According to r²SCAN+rVV10, germanium substituting for nickel (site 1 of 2) in La438 (La4Ni3O8) (I4/mmm, No. 139) (1 in 6) has a density of states within about 0.4 eV of the Fermi energy of 0.122 states/eV per atom, a spin polarization P close to the Fermi level of 6.75 %, a total magnetic moment per cell of 3.48 Bohr magnetons and a largest on-site spin moment of 1.024 Bohr magnetons.
According to vdW-DF-cx, palladium substituting for aluminum in 3C-aluminum nitride (1 in 27) (remark: doubtful: it includes the strain energy of another functional's geometry) has a substitutional energy of 6.88 eV.
According to r²SCAN+SOC, CaNiGa2 (110) (Cmcm, No. 63) (3.7 Å film) has an electron work function of 3.31 eV.
At the r²SCAN level, Y3Au2Zn (110) (P4/mmm, No. 123) (12.6 Å film) shows an average distance from each atom to its closest neighbor of 3.010 Å, a slab thickness between the outermost nuclei of 10.20 Å and a shortest interatomic distance d_min of 2.940 Å.
According to PBEsol, KMnSbI6 (11-20) (P312, No. 149) (11.3 Å film) has a γ_surf of 0.14 J/m^2.
At the SOGGA level, a neutral scandium-on-tellurium antisite in Sc2Te (I4/mmm, No. 139) (30-atom cell) shows a density of states within about 0.4 eV of the Fermi energy of 1.040 states/eV per atom.
At the r²SCAN level, Y4Ga2O (100) (I4/mmm, No. 139) (9.0 Å film) shows a density of states within about 0.2 eV of the Fermi energy of 0.572 states/eV per atom.
According to HSE06, the (11-20) surface of In4AlN2As3 (R3m) (3.9 Å film) has a CBM depth below vacuum of 3.28 eV.
According to HSE06, the (110) surface of Co2PtNi2 (I4/mmm) (3.6 Å film) (remark: doubtful: the cells may be in different spin or electronic states, so their differences needn't come from the stated change) has a net spin moment of 1.29 μB per atom.
According to TASK, tellurium substituting for silver in delafossite silver aluminum oxide (R-3m, No. 166) (25% Te) has a theoretical largest energy gap near the Fermi level of 1.946 eV and a theoretical ε(lowest unoccupied) − ε(highest occupied) of 0.000 eV. In experiments on undoped AgAlO2 (3-layer polytype, R-3m), the band gap is 3.2 eV (powder, diffuse reflectance).
At the HSE06 level, a (010) film of Hf2ZrIn3 (about 13 Å thick ({110} on the underlying tetragonal axes), with Cd for the outermost In) shows a density of states within about 0.2 eV of the Fermi energy of 0.680 states/eV per atom.
At the r²SCAN level, a neutral missing nitrogen atom (site 3 of 3) in Hf3Zr2C2N3 (I4mm, No. 107) (50-atom cell) shows a density of states within about 0.4 eV of the Fermi energy of 0.253 states/eV per atom.
At the DD-RSH-CAM level, platinum substituting for bismuth (7-fold site) in β-bismuth niobate (25% Pt) shows a theoretical ε(lowest unoccupied) − ε(highest occupied) of 2.569 eV, a total magnetic moment per cell of 1 Bohr magnetons and a largest on-site spin moment of 0.524 Bohr magnetons.
According to SevenNet-l3i5 (machine-learned potential), niobium monoselenide (NbSe) (P-6m2, No. 187) has a Hill-averaged shear modulus GH of 31.26 GPa, a Young's modulus (Voigt–Reuss–Hill average) of 87.12 GPa, a single-crystal elastic constant C11 of 160.7 GPa, a single-crystal elastic constant C12 of 107.5 GPa, a single-crystal elastic constant C13 of 121.9 GPa and a single-crystal elastic constant C33 of 236.9 GPa.
At the HSE06 level, CoCr2Se4 (001) (C2/m, No. 12) (16.3 Å film) shows a theoretical band gap of 0.00 eV.
According to HSE06, chalcopyrite copper aluminium diselenide has a single-crystal elastic constant C44 of 41.40 GPa, a Poisson's ratio (Hill) of 0.314, a longitudinal sound velocity vl (polycrystalline) of 4.844 km s⁻¹, a transverse elastic wave velocity in the polycrystal of 2.522 km s⁻¹ and a Debye characteristic temperature from elastic data of 300.9 K.